DFT results

MS-PBEl run on pyrite IrO₂ (remark: doubtful: it includes the strain energy of another functional's geometry) finished: formation enthalpy = -0.48 eV per atom [experimental value: IrO2 (P42/mnm): formation enthalpy = -0.838 eV/atom (298 K, Barin thermochemical tables)]
LDA run on CdHgS2 (R-3m) finished: average DOS within approximately ±0.4 eV of the Fermi level = 0.372 states/eV per atom
MACE-MPA-0 (machine-learned potential) run on Cu1 Fe1 O4 Sr2 (Amm2, orthorhombic), 1:1 superlattice finished: Voigt–Reuss–Hill shear modulus = 33.69 GPa, polycrystalline Young's modulus (Hill) = 88.93 GPa, highest Γ-point phonon frequency of the simulation cell = 506.4 cm⁻¹, isotropic Poisson ratio (VRH) = 0.320, polycrystalline longitudinal elastic wave velocity vl = 5.082 km s⁻¹, shear sound speed (polycrystalline) = 2.616 km s⁻¹
LDA run on In1 Ru2 W1 (Fm-3m, cubic) finished: average DOS within approximately ±0.4 eV of the Fermi level = 1.190 states/eV per atom
r²SCAN run on Al1 Mg4 Y6 Zn1 (P2/m, monoclinic), 1:1 superlattice finished: formation enthalpy = -0.23 eV per atom
r²SCAN run on hexagonal Cr₂N finished: a = 4.741 angstrom, c-axis lattice parameter = 4.378 angstrom, ρ = 6.898 g/cm³, avg. NN distance rNN = 1.907 angstrom, average distance between Cr and its 3 nearest neighbours = 1.920 angstrom [experimental value: a = 4.76, c = 4.438 Å (hexagonal), density = 6.51 g/cm³ (X-ray density)]
r²SCAN+rVV10 run on MnPtS4 (C2/m) finished: average distance between S and its 3 nearest neighbours = 2.371 angstrom
HSE06 run on Sr2Ni2Cu2SiGe (P3m1), 1 + 1 superlattice finished: average DOS within approximately ±0.4 eV of the Fermi level = 0.348 states/eV per atom
HSE06 run on TaNbN2 (Pbcm), 2 + 2 superlattice finished: average DOS within approximately ±0.4 eV of the Fermi level = 0.138 states/eV per atom
SevenNet-0 (machine-learned potential) run on Al3 As1 Ga3 N3 P2 (Pm, monoclinic), 1:1 superlattice finished: mean atomic volume = 16.0 A^3/atom
r²SCAN run on Lu1 Nb2 O8 Y1 (P-1, triclinic), 2:2 superlattice finished: mean atomic volume = 12.1 A^3/atom
PET-OMAD-S (machine-learned potential) run on Ir2 V1 (C2/m, monoclinic) finished: formation enthalpy = -0.42 eV per atom
HSE12s run on ordered IrRh₂Al₁.₅Ga₁.₅ (Pmmm, orthorhombic), 1:1 superlattice finished: computed VBM–CBM gap = 0.00 eV
vdW-DF-C09 run on MnIr2Co (P4/mmm) finished: computed VBM–CBM gap = 0.00 eV
vdW-DF-cx run on Ir4Co3Ni3 (P4/mmm), 1 + 1 superlattice (remark: doubtful) finished: net magnetization = 0.45 μ_B/atom
PBEsol run on Hg2ZnCdS4 (Cm), 1 + 1 superlattice finished: mean atomic volume = 23.6 A^3/atom
r²SCAN run on N1 O1 Ti2 (P-62m, hexagonal), 1:1 superlattice finished: mean atomic volume = 10.4 A^3/atom
PBEsol run on Ag1 Au1 Pd1 Se1 (C2/m, monoclinic), 2:2 superlattice finished: average DOS within approximately ±0.4 eV of the Fermi level = 0.315 states/eV per atom
PET-OMat-S (machine-learned potential) run on Al3 Cu1 Ru2 (Cmmm, orthorhombic) finished: bulk modulus K = 169 GPa
EAM (force field) run on ordered TaMo₁.₅W₁.₅ (Pmmn, orthorhombic), 2:2 superlattice finished: bulk modulus K = 266 GPa
PBEsol+DMFT run on Ga1 La1 N1 Pd1 (P4/nmm, tetragonal) finished: largest long-lived d-shell local moment in the paramagnetic state = 0.016 Bohr magnetons, instantaneous d-shell moment (maximum over sites) = 0.728 Bohr magnetons, quasiparticle mass enhancement 1/Z = 1.009
HSE06 run on ordered CuAl₀.₅Ga₀.₅S₂ (I-4, tetragonal), 1:1 superlattice finished: onset energy of strong light absorption (abs. coeff. 10/μm) = 3.728 eV, reflectance R at λ = 589 nm = 18.11 %, RI at 589 nm = 2.482, optical constant k at λ = 589 nm = 0.000, RI at 193 nm = 2.555, optical constant k at λ = 193 nm = 1.041
HLE17 run on ZrGeO4 (I41/a) finished: computed VBM–CBM gap = 4.26 eV
r²SCAN run on Pd3 Pt3 Ti2 (R-3m, rhombohedral), 1:1 superlattice finished: mean atomic volume = 14.9 A^3/atom